formula, symmetry, theory, average volume per atom [Å³/atom], experiment
ZrO(ClO2)2, #100, r2SCAN+rVV10, 17.5, -
Na2CrAs, #63, r2SCAN+rVV10, 22.4, -
ZrCoGeH, P4/nmm, r²SCAN, 12.0, -
scandium trihydride (ScH3), #167, r²SCAN, 11.4, -
ThNiSi2, #63, r²SCAN, 17.3, -
potassium thiocyanate (KSCN), #6, r²SCAN, 22.5, KSCN (Pbcm): volume 20.93 Å³/atom (diffraction)
YBiTe4, #129, r2SCAN+rVV10, 30.3, -
TiNiP, #62, GGA-PBEsol, 12.1, -
PdSbAs, #198, r²SCAN, 20.6, -
Sc3Ni2As3, #44, r2SCAN+rVV10, 17.3, -
Na2ZnGeS4, #82, r2SCAN+rVV10, 22.2, -
palladium hydride (PdH), #186, r²SCAN, 8.9, PdH (Fm-3m): volume 8.12 Å³/atom (diffraction)
Ca7Ni2Si, #187, r²SCAN, 32.9, -
LiBeCl3, C2/m, r2SCAN+rVV10, 19.1, -
SnNBr, #59, r2SCAN+rVV10, 21.1, -
KBaBiTe, #11, r2SCAN+rVV10, 38.5, -